DFT-r2SCAN run on Sn2AuNi (P-3m1, no. 164) finished: mean atomic volume = 19.5 A^3/atom
DFT-HSE06 run on Li4NF (R-3m, no. 166) finished: mean atomic volume = 9.9 A^3/atom
HISS run on Al3Pd2Y (P6/mmm, no. 191), -1.5% (10-10) biaxial strain finished: mean atomic volume = 17.1 A^3/atom
MS-B86bl run on K6OPo2 (P-3m1, no. 164) finished: mean atomic volume = 37.3 A^3/atom
DFT-r2SCAN run on CuLuO2 (P63/mmc, no. 194), -1.5% (10-10) biaxial strain finished: mean atomic volume = 14.2 A^3/atom
PET-OMAD-S (machine-learned potential) run on cubic perovskite CsMgCl3 (Pm-3m) finished: mean atomic volume = 25.4 A^3/atom
DFT-PBEsol run on β-NaFeO2-type MgSiN2, +0.75% (100) biaxial strain finished: mean atomic volume = 10.8 A^3/atom
DFT-r2SCAN run on HgCdSeTe (Pm, no. 6), uniaxial strain ε = -0.8% along [001] finished: mean atomic volume = 32.1 A^3/atom
HSE12 run on AlAuTa (P63/mmc, no. 194) finished: mean atomic volume = 16.5 A^3/atom
optB86b-vdW run on Al2In2P3As (R3m, no. 160), -1.5% (0001) biaxial strain finished: mean atomic volume = 23.3 A^3/atom
WC run on GaAlAg2S3Te (P1, no. 1) finished: mean atomic volume = 22.9 A^3/atom
r2SCAN+rVV10 run on Ge3S5Te (P31m, no. 157) finished: mean atomic volume = 21.5 A^3/atom
DFT-PBEsol run on Al4InP3As2 (I-4m2, no. 119) finished: mean atomic volume = 22.3 A^3/atom
r2SCAN+SOC run on CaSrTe6 (P-4, no. 81) finished: mean atomic volume = 32.7 A^3/atom
DFT-PBEsol run on delafossite YCuO2 (R-3m) (remark: doubtful: it relaxed to a cell whose proportions differ from the given one's by over 8%) finished: mean atomic volume = 15.1 A^3/atom
DFT-PBEsol run on GaNb2C (R3m, no. 160) finished: mean atomic volume = 14.1 A^3/atom
BLYP run on A15 PtV3 (Pm-3n, no. 223) finished: mean atomic volume = 14.5 A^3/atom [expt.: volume = 13.95 Å³/atom (diffraction)]
DFT-HSE06 run on SrMg4Sc (F-43m), +2.4% uniaxial strain along [110] finished: mean atomic volume = 27.4 A^3/atom
DFT-r2SCAN run on MnScRbCl6 (P312, no. 149) finished: mean atomic volume = 30.2 A^3/atom
DFT-r2SCAN run on L12 AgPt3, uniaxial strain ε = -1.6% along [001] finished: mean atomic volume = 15.6 A^3/atom [expt.: unstrained AgPt3 (Pm-3m): volume = 14.83 Å³/atom (diffraction)]
DFT-HSE06 run on Nb2TiSi2C5 (P3m1, no. 156) finished: mean atomic volume = 12.3 A^3/atom
HSE06+D3(BJ) run on PbCl4 (C2/c, no. 15), external pressure of 3 GPa finished: mean atomic volume = 25.1 A^3/atom
DFT-PBEsol run on Zn2HgSeTe2 (P3m1, no. 156) finished: mean atomic volume = 28.1 A^3/atom
r2SCAN+rVV10 run on Ni4MgSb (F-43m, no. 216) finished: mean atomic volume = 13.0 A^3/atom